| Formula | Symmetry | Functional | ωp [eV] | RMS Fermi velocity [×10⁵ m/s] | Electrical resistivity times electron MFP [×10⁻¹⁶ Ω m²] | ωp,min [eV] | Maximum plasma frequency [eV] | ρλ along the most favorable axis [×10⁻¹⁶ Ω m²] | measured |
|---|---|---|---|---|---|---|---|---|---|
| Ga₁₂RhCa₂ | P4/mmm | r²SCAN | 4.86 | 7.43 | 17.4 | 2.25 | 5.74 | 12.9 | - |
| Mn₄GeSe₈ | R3̄m | r²SCAN | 2.22 | 3.34 | 36.0 | 2.18 | 2.29 | 32.8 | - |
| LaAuAl2 | Cmcm | r²SCAN | 3.20 | 6.23 | 32.4 | 3.14 | 3.28 | 30.9 | - |
| TaHf₃Ca₃N₈ | R3̄m | r²SCAN | 1.93 | 3.02 | 42.3 | 1.43 | 2.14 | 35.6 | - |
| Sc2ZrAg6 | C2/m | r²SCAN | 2.54 | 3.24 | 27.1 | 1.92 | 2.91 | 20.9 | - |
| Au₂AgPdBa₈ | P2/m | r²SCAN | 2.00 | 3.07 | 41.1 | 1.76 | 2.18 | 34.4 | - |
| Al₂CuPd₈ | C2/m | r²SCAN | 4.82 | 5.93 | 13.9 | 4.08 | 5.22 | 12.3 | - |
| Ga₇CuCa₂ | P4̄m2 | r²SCAN | 4.91 | 8.88 | 18.9 | 2.29 | 5.79 | 13.9 | - |
| LaIrAuSn2 | P21/m | r²SCAN | 4.50 | 6.00 | 15.3 | 3.11 | 5.06 | 12.5 | - |
| Sn₄Ag₃PtBa₂ | P4̄m2 | r²SCAN | 4.62 | 6.91 | 16.9 | 2.27 | 5.42 | 12.5 | - |
| HfSnSe4 | C2/m | r²SCAN+rVV10 | 0.73 | 2.09 | 210 | 0.55 | 0.84 | 181 | - |
| NiFe₂Y | R3̄m | r²SCAN | 3.13 | 2.81 | 17.9 | 3.02 | 3.34 | 17.9 | - |
| Fe₅Y₂B₄ | Fmmm | r²SCAN | 2.41 | 3.10 | 28.1 | 1.97 | 2.76 | 21.8 | - |
| ZrMgSb | I4/mmm | r²SCAN | 4.39 | 6.13 | 17.0 | 1.28 | 5.30 | 11.8 | - |
| Li2US3 | C2/m | r²SCAN | 0.52 | 1.24 | 244 | 0.24 | 0.77 | 123 | - |
| Al₃Ni₂Eu₂ | C2/m | r²SCAN | 3.52 | 3.51 | 15.9 | 2.90 | 4.45 | 10.9 | - |
| V4W3Mo4 | C2/m | r²SCAN | 5.74 | 6.18 | 10.0 | 4.87 | 6.88 | 7.30 | - |
| CuAuSn6 | C2/m | r²SCAN | 3.81 | 5.68 | 20.7 | 3.60 | 3.98 | 18.8 | - |
| NbW4Mo5 | P4/mmm | r²SCAN | 6.69 | 7.67 | 8.84 | 6.13 | 6.95 | 8.33 | - |
| Zr2MnRu | P4/mmm | r²SCAN | 3.43 | 3.25 | 14.9 | 3.28 | 3.70 | 13.9 | - |
| Zr₂Hf₂O | P4/mmm | r²SCAN | 4.59 | 4.75 | 11.4 | 4.51 | 4.62 | 11.3 | - |
| In | R-3m | r²SCAN | 9.76 | 14.7 | 8.01 | 9.51 | 10.22 | 7.50 | In (I4/mmm): plasma energy 10.9 eV (unrestricted Drude plus two-Lorentz fit) |
| CuZrP | I4/mmm | r²SCAN | 4.42 | 5.56 | 14.5 | 3.43 | 4.84 | 12.2 | - |
| Au2SnTe3 | Imm2 | r²SCAN+rVV10 | 1.50 | 3.85 | 91.5 | 1.18 | 1.79 | 71.0 | - |
| TlSr₄Sb₃O | I4/mcm | r²SCAN+rVV10 | 1.53 | 3.94 | 99.6 | 0.92 | 1.76 | 76.1 | - |
| Ir₃LaGe₂ | P6/mmm | r²SCAN | 4.94 | 8.03 | 17.5 | 2.93 | 7.50 | 8.39 | - |
| SrIrO3 | R-3c | r²SCAN | 2.22 | 2.47 | 26.5 | 2.11 | 2.28 | 25.3 | - |
| Rb5Au2Te | I4/mcm | r²SCAN | 1.41 | 2.38 | 66.5 | 1.23 | 1.50 | 54.4 | - |
| Al₅Co₄Cr | P4/mmm | r²SCAN | 2.92 | 4.07 | 24.7 | 2.11 | 3.25 | 20.0 | - |
| Fe₁₂Sc | I4/mmm | r²SCAN | 3.90 | 3.91 | 16.0 | 3.79 | 4.13 | 12.9 | - |
| Ga₃AgPt₄La₂ | P4̄m2 | r²SCAN | 3.96 | 5.65 | 18.5 | 3.57 | 4.14 | 16.3 | - |
| AlCuBa₂ | Amm2 | r²SCAN | 2.40 | 3.34 | 30.1 | 1.78 | 2.92 | 20.8 | - |